Computed values

When bulk LiTe0.5S1.5 (P21/c) is measured, the optical gap is 1.95 eV (at an unstated temperature, from the optical absorption spectrum). HSE06 gives the (001) ordered LiTe<sub>0.5</sub>S<sub>1.5</sub> surface (P2<sub>1</sub>/c, no. 14) (3.8-Å-thick slab) a theoretical E<sub>gap</sub> of 2.9 eV.

OFR2 predicts that phosphorus on the selenium site (site 2 of 4) in Pt3 Se8 Ta1 (P-3m1, no. 164) (1 of 24 replaced) has a DOS within ~0.4 eV of E<sub>F</sub> of 0.304 states/eV per atom.

BEEF-vdW gives a (110)-oriented slab of Co2 Ir3 W1 (film thickness ~8 Å, plane indexed on the ordered lattice) a vacuum work function of 5.0 eV.

OFR2 predicts that C2 Si1 Ti1 (Pmc2<sub>1</sub>, no. 26) (remark: doubtful: it includes the strain energy of another functional's geometry) has a formation energy of -0.2 eV per atom.

GAM gives the (10-10) Cr1 Rh2 surface (P6<sub>3</sub>/mmc, no. 194) (6.9-Å-thick slab) (remark: doubtful: it includes the strain energy of another functional's geometry) a surface formation energy of 2.2 J/m2.

AM05 gives Sn3Ge7Si2 (Cm) a DOS within ~0.4 eV of E<sub>F</sub> of 0.060 states/eV per atom.

PBEsol gives Rb2SrZn2SeS3 (Cm) (remark: doubtful) a harmonic average of the effective mass of holes over crystal directions of 0.924 m0.

PET-OMat-S (machine-learned potential) gives ordered Sc<sub>3</sub>Sn<sub>0.5</sub>Ge<sub>0.5</sub>S<sub>2</sub> (C2/m, no. 12) a formation energy of -1.5 eV per atom.

HSE06 gives Au2 Ta3 (I4/mmm, no. 139) a DOS within ~0.2 eV of E<sub>F</sub> of 0.471 states/eV per atom.

HSE06 gives Be2 Se5 Zn3 (R3m, no. 160) a length of lattice vector a of 3.875 Å and a c lattice constant of 47.76 Å.

PBEsol predicts that a neutral Ge-on-Mo antisite in WMoGeSi3 (P4/mmm) (48-atom cell) has a DOS within ~0.4 eV of E<sub>F</sub> of 0.214 states/eV per atom.

r²SCAN+D3(BJ) gives neutral antisite sulfur on the tungsten sublattice (site 1 of 2) in Mo1 Nb1 S8 W2 (Pmm2, no. 25) (24-site supercell, all Δμ = 0 relative to the elemental phases) an E<sub>form</sub> of 5.8 eV.

HSE06 predicts that the (10-10) Ag6 Ca2 Zn1 surface (P-3m1, no. 164) (10.1-Å-thick slab) (remark: doubtful: it includes the strain energy of another functional's geometry) has a surface formation energy of 0.7 J/m2.

HSE03 gives the (100) surface of LaNi4Zn2 (I4/mmm) (9.3 Å film) (remark: doubtful: it includes the strain energy of another functional's geometry) a surface formation energy of 1.4 J/m2.

PBEsol predicts that the (110) C5 Nb2 Ti3 surface (C2/m, no. 12) (8.7-Å-thick slab) has a theoretical E<sub>gap</sub> of 0.0 eV.

LDA gives ordered Hf<sub>0.5</sub>Ti<sub>0.5</sub>S<sub>0.5</sub>Se<sub>1.5</sub> (Pm, no. 6) a DOS within ~0.2 eV of E<sub>F</sub> of 0.187 states/eV per atom.

In the lab, bulk SnSe (orthorhombic layered Pmcn, Pnma) shows a smallest direct gap of 1.05 eV (300 K, polarised white-light reflection/transmission). HSE06 gives a sheet of SnSe (P21/m) (2 layers) (remark: doubtful: the cells may differ in a second way, such as a distortion that only some of them made, so their differences needn't come from the stated change) a theoretical minimum direct energy gap of 1.696 eV and a harmonic average of the effective mass of holes over crystal directions of 0.228 m0.

vdW-DF2 gives the (100) P3 Tc2 surface (C2/m, no. 12) (10.2-Å-thick slab) a DOS within ~0.2 eV of E<sub>F</sub> of 0.565 states/eV per atom.

HISS predicts that neutral antisite rhodium on the hafnium sublattice in Hf1 Mn1 Rh1 Ti1 (P4mm, no. 99) (simulation box of 32 atoms) has a DOS within ~0.4 eV of E<sub>F</sub> of 0.315 states/eV per atom.

PET-OMAD-S (machine-learned potential) predicts that Hg substituting for Zn in wurtzite ZnTe (P63mc) (1 in 18) has an energy of substitution of 0.6 eV.

MACE-MPA-0 (machine-learned potential) predicts that a neutral La vacancy (site 3 of 3) in La7Bi2SbN2 (I4/mmm) (24-atom cell, from the pure elements) has an E<sub>form</sub> of 1.1 eV.

PET-MAD-S 1.6 (machine-learned potential) predicts that the (100) Ca1 Cl2 I2 Rb2 surface (I4/mmm, no. 139) (8.0-Å-thick slab) has a surface formation energy of 0.2 J/m2.

LDA gives the (001) Cu1 Ge2 Hf2 surface (C2/m, no. 12) (8.6-Å-thick slab) a DOS within ~0.2 eV of E<sub>F</sub> of 0.836 states/eV per atom.

LDA predicts that Co substituting for Cu in AgCuAl6 (Fm-3m) (1 in 4) has a DOS within ~0.4 eV of E<sub>F</sub> of 0.402 states/eV per atom.